Calculations on InGa3AsBi3 (R3m) (on the lattice of InGa3AsSb3) with PET-OMAD-S (machine-learned potential) (remark: without LO-TO splitting) yield a highest optical phonon frequency at Γ of 253 cm-1.
Calculations on intermetallic MgHfIrTl (F-43m) with DFT-r2SCAN (remark: doubtful) yield a static relative permittivity of 35.9.
Calculations on HfIr2Ga (I4/mmm) (-2.4% biaxial strain in the (001) plane, other dimensions held) with DFT-PBEsol yield a wavenumber of the lowest-lying optical phonon at the Brillouin zone centre (negative if imaginary) of 134.9 cm-1.
With HISS+SOC, we obtain for Ba2Ag2SeTeCl2 (P4mm) a theoretical band-gap energy of 2.50 eV.
Calculations on Pb<sub>2</sub>W<sub>6</sub>GeP<sub>3</sub> (Cmm2) with DFT-r2SCAN yield a density of 13.80 g/cc, an average nearest-neighbour interatomic distance of 2.574 Å, a lattice constant a of 4.565 Å, a unit-cell edge length b of 13.69 Å, a cell length c of 6.479 Å and an avg. distance from Ge to its 14 NNs of 3.096 Å.
Calculations on FeSi-type RuSi (P2<sub>1</sub>3) (+3% uniaxial strain along [001], other dimensions held) with DFT-HSE06 (remark: without LO-TO splitting) yield a highest optical phonon frequency at Γ of 445 cm-1.
With DFT-PBEsol, we obtain for Li2PdH6 (Fm-3m) a heat of formation of -0.27 eV/atom.
Calculations on CdI2-type HfSe<sub>2</sub> with HSEsol yield a theoretical minimum direct energy gap of 2.160 eV. Experimentally, it has a smallest direct gap of 2.02 eV (1T, reflectivity).
With DFT-r2SCAN, we obtain for the magnesium zinc sulfide MgZn<sub>2</sub>S<sub>3</sub> (Pmn2<sub>1</sub>) a volume of 20.6 Å³/atom.
Calculations on Ag<sub>2</sub>GeTe<sub>3</sub> (Cmc2<sub>1</sub>) with DFT-PBEsol yield a wavenumber of the lowest-lying optical phonon at the Brillouin zone centre (negative if imaginary) of 20.30 cm-1.
With OFR2, we obtain for intermetallic MgHfZn (I4mm) a heat of formation of -0.07 eV/atom.
Calculations on intermetallic HfZr<sub>2</sub>Cu (P4/mmm) with DFT (LDA) yield a heat of formation of -0.10 eV/atom.
Calculations on the lanthanum palladium germanide La<sub>2</sub>Pd<sub>3</sub>Ge (R-3m) with rSCAN yield a theoretical band-gap energy of 0.00 eV.
With DFT (LDA), we obtain for ordered K<sub>0.5</sub>Na<sub>0.5</sub>TaO<sub>3</sub> (Fm-3m) (-4.5% biaxial strain in the (001) plane) a theoretical minimum direct energy gap of 2.223 eV.
Calculations on ordered Cs<sub>0.5</sub>Rb<sub>0.5</sub>LiHgTe<sub>2</sub> (Cmm2) with HISS+SOC (remark: doubtful: it includes the strain energy of another functional's geometry) yield an energy of mixing ΔE<sub>mix</sub> (reference states: CsLiHgTe<sub>2</sub> and RbLiHgTe<sub>2</sub>, both in space group Cmme) of 1.096 meV atom⁻¹.
Calculations on the hafnium zirconium aluminum carbide HfZr<sub>2</sub>AlC<sub>4</sub> (Pmmm) with PET-OMAD-S (machine-learned potential) yield an isotropic shear modulus μ (Hill approximation) of 118.2 GPa, a Hill-averaged Young's modulus of 298.7 GPa, an isotropic Poisson ratio (VRH) of 0.264, a longitudinal acoustic velocity (polycrystalline average) of 6.994 km s⁻¹, an isotropic aggregate V<sub>S</sub> of 3.963 km s⁻¹ and a Debye temperature from elastic constants of 572.7 K.
With DFT-HSE06, we obtain for orthorhombic perovskite InBiO<sub>3</sub> (Pna2<sub>1</sub>) a theoretical band-gap energy of 4.23 eV.
With DFT-HSE06, we obtain for the lanthanum platinum silicide LaPtSi (I4<sub>1</sub>md) (-1.5% biaxial strain in the (001) plane) a wavenumber of the lowest-lying optical phonon at the Brillouin zone centre (negative if imaginary) of 70.23 cm-1.
With DFT-r2SCAN, we obtain for the platinum telluride Pt<sub>2</sub>Te (P6<sub>3</sub>/mmc) (remark: without LO-TO splitting) a highest optical phonon frequency at Γ of 165 cm-1.
With PET-OMat-S (machine-learned potential), we obtain for WRuCoNi (Pmmm) (+2% biaxial strain in the (001) plane) a wavenumber of the lowest-lying optical phonon at the Brillouin zone centre (negative if imaginary) of 93.38 cm-1.
With PET-OMAD-S (machine-learned potential), we obtain for intermetallic MgHfIrAl (F-43m) a volume of 16.3 Å³/atom.
With HSE06+D3, we obtain for ordered BCl<sub>1.5</sub>I<sub>1.5</sub> (P-6) a lattice constant a of 7.130 Å, a cell length c of 7.147 Å, a density of 2.685 g/cc, an average nearest-neighbour interatomic distance of 1.922 Å, a shortest I–neighbor distance in the first coordination shell of 2.110 Å and a distance from I to its farthest first-shell neighbor of 2.110 Å.
With DFT-PBEsol, we obtain for Al<sub>2</sub>GaP<sub>2</sub>As (P3m1) a volume of 21.1 Å³/atom.
Calculations on Ba2SrZn3O6 (C2) with SCAN+rVV10 yield a hole effective mass (harmonic mean over directions) of 2.276 mₑ and an energy of mixing ΔE<sub>mix</sub> (reference states: BaZnO<sub>2</sub> and SrZnO<sub>2</sub>, both in space group P3121) of 1.235 meV atom⁻¹.
Calculations on Ba<sub>9</sub>Te<sub>2</sub>Se (C2/m) with DFT-PBEsol yield an incompressibility of 12 GPa.
Calculations on the platinum nickel silicide PtNi<sub>2</sub>Si<sub>4</sub> (R-3m) (at 6 GPa) with DFT-HSE06 yield a D(E) averaged from about 0.2 eV below to about 0.2 eV above E<sub>F</sub> of 0.205 states/eV per atom.
Calculations on ordered Mg<sub>0.375</sub>Hg<sub>0.125</sub>Zn<sub>0.5</sub>Se (P3m1) with DFT-PBEsol yield a hole effective mass (harmonic mean over directions) of 0.305 mₑ, an isotropic shear modulus μ (Hill approximation) of 18.91 GPa, a Hill-averaged Young's modulus of 50.89 GPa, a second-order elastic constant C<sub>11</sub> of 81.02 GPa and a second-order elastic constant C<sub>12</sub> of 43.47 GPa.
With DFT-HSE06, we obtain for the barium hafnium selenide Ba<sub>2</sub>HfSe<sub>4</sub> (I4/mmm) a lattice constant a of 5.166 Å, a cell length c of 16.37 Å, a density of 5.847 g/cc, an average nearest-neighbour interatomic distance of 2.784 Å, a shortest Se–neighbor distance in the first coordination shell of 2.583 Å and a distance from Se to its farthest first-shell neighbor of 2.682 Å.
Calculations on SnPbZnMgS<sub>4</sub> (P2/m) with r2SCAN+rVV10+SOC (remark: doubtful: it includes the strain energy of another functional's geometry) yield a heat of formation of -0.83 eV/atom.
Calculations on Ga2Te5 (I4/m) with DFT-HSE06 yield a theoretical band-gap energy of 1.64 eV. In experiments on Ga2Te5 (I4/m), the smallest direct gap is 1.36 eV (film, optical absorption corrected for scattering).
With DFT (LDA), we obtain for GeP (R-3m) a D(E) averaged from about 0.2 eV below to about 0.2 eV above E<sub>F</sub> of 0.083 states/eV per atom.
With PET-OMat-S (machine-learned potential), we obtain for ordered In<sub>0.25</sub>Al<sub>0.75</sub>Sb (P3m1) (+2% biaxial strain in the (11-20) plane) a wavenumber of the lowest-lying optical phonon at the Brillouin zone centre (negative if imaginary) of 33.60 cm-1.